Calculated properties

Crystal & Space group & Case & Theory & Remark & Result & observed \\
\hline
AgCuO & P4$_3$22 & constrained to the InCuO lattice & r²SCAN & - & calculated band-gap energy 0.34 eV & - \\
Ti$_4$InAlN$_2$ & P-6m2 & (11-20) in-plane biaxial strain of -2.4% & PBEsol & - & density of electronic states g(E) within roughly 0.2 eV on either side of the Fermi level 0.468 states/eV per atom; ΔE vs. the undeformed cell 17.16 meV atom⁻¹; average in-plane stress (tensile positive) -8.592 GPa & - \\
CuScCr$_2$Se$_6$ & R3 & constrained to the CuAlCr$_2$Se$_6$ lattice & HSE06 & - & net spin moment 0.49 Bohr magnetons per atom & - \\
SnSb & P6/mmm & at 6 GPa & PET-OMat-S (machine-learned potential) & - & lowest optical phonon frequency at Γ (imaginary shown as negative) 35.95 1/cm & - \\
Pb5Sn5S6Te4 & Cm & - & PET-OMAD-S (machine-learned potential) & - & formation enthalpy -0.41 eV atom⁻¹ & - \\
fcc Ti & - & - & PBEsol & - & atomic volume 16.6 Å^3/atom & Ti (P63/mmc): volume = 17.64 Å³/atom (diffraction) \\
ordered CuS$_{0.625}$Se$_{0.375}$ & P3m1 & - & PBEsol & - & formation enthalpy -0.17 eV atom⁻¹ & - \\
ZrSn$_3$S$_8$ & R-3m & ε$_{biax}$ = +3% in the (0001) plane, all other strains zero & PET-OMAD-S+D3(BJ) (machine-learned potential) & - & ΔE vs. the undeformed cell 12.92 meV atom⁻¹; average in-plane stress (tensile positive) 3.022 GPa & - \\
BaPbTi2O6 & Amm2 & +0.75% biaxial strain in the (001) plane & PBEsol & - & m$_e$* 0.77 m0 & - \\
CoPdSi$_2$ & P2$_1$ & ε$_{biax}$ = +2% in the (001) plane, all other strains zero & PBEsol & - & density of electronic states g(E) within roughly 0.2 eV on either side of the Fermi level 0.444 states/eV per atom; ΔE vs. the undeformed cell 12.66 meV atom⁻¹; average in-plane stress (tensile positive) 7.871 GPa & - \\
Mn$_2$FeNi & P4/mmm & - & SevenNet-l3i5 (machine-learned potential) & doubtful: it relaxed to a cell whose proportions differ from the given one's by over 8% & formation enthalpy 0.01 eV atom⁻¹ & - \\
HfPtS$_2$Se$_2$ & P2/m & shear strain of +1.12% between the [001] and [010] directions & PBE+D3(BJ) & - & calculated min. direct gap 0.651 eV & - \\
HgBr$_2$ & - & freestanding sheet & HSE06@PBE & - & calculated min. direct gap 3.280 eV & - \\
K5NI2 & P4/mmm & - & revPBE & doubtful & density of electronic states g(E) within roughly 0.2 eV on either side of the Fermi level 0.149 states/eV per atom & - \\
ZrO2 & P42/nmc & +0.75% uniaxial strain along [110] & PBEsol & - & lattice parameter a 3.595 Å; lattice constant c 5.173 Å; theoretical density 6.122 g/cm3; ⟨d$_{NN}$⟩ 2.076 Å; shortest center-to-vertex distance in the Zr coordination polyhedron 2.076 Å; maximum first-shell Zr–neighbour separation r$_{max}$ 2.076 Å & unstrained ZrO2 (P42/nmc): a = 3.599, c = 5.159 Å (powder X-ray diffraction); unstrained ZrO2 (tetragonal, P42/nmc): density = 6.09 g/cm³ (ceramic, Y2O3-stabilised) \\
SnPtSSe$_3$ & P3m1 & - & LDA & - & calculated band-gap energy 0.00 eV & - \\
Al$_{2}$YLuO$_{6}$ & I$\bar{4}$2m & - & PBEsol & - & formation enthalpy -3.34 eV atom⁻¹ & - \\
ordered SnSe$_{0.5}$S$_{0.5}$ & - & freestanding sheet & rev-vdW-DF2 & doubtful: it includes the strain energy of another functional's geometry & formation enthalpy -0.38 eV atom⁻¹ & - \\
W$_3$MoSe$_4$Te$_4$ & Cm & (100) in-plane biaxial strain of -0.8% & LDA & - & calculated band-gap energy 0.62 eV & - \\
anduoite (RuAs$_2$) & - & - & PBEsol & - & atomic volume 16.6 Å^3/atom & volume = 16.61 Å³/atom (diffraction) \\
BAlN2 & P3m1 & - & PBE0 & - & calculated min. direct gap 7.501 eV & - \\
CuSn$_4$ & Ccce & (010) in-plane biaxial strain of +3% & r²SCAN & doubtful & density of electronic states g(E) within roughly 0.2 eV on either side of the Fermi level 0.459 states/eV per atom; ΔE vs. the undeformed cell 14.62 meV atom⁻¹ & - \\
Sn$_4$TiS$_2$Se$_8$ & P3m1 & - & rev-vdW-DF2 & - & formation enthalpy -0.52 eV atom⁻¹ & - \\
Pt$_6$GaSb & P4/mmm & - & PET-OMAD-S (machine-learned potential) & - & atomic volume 15.5 Å^3/atom & - \\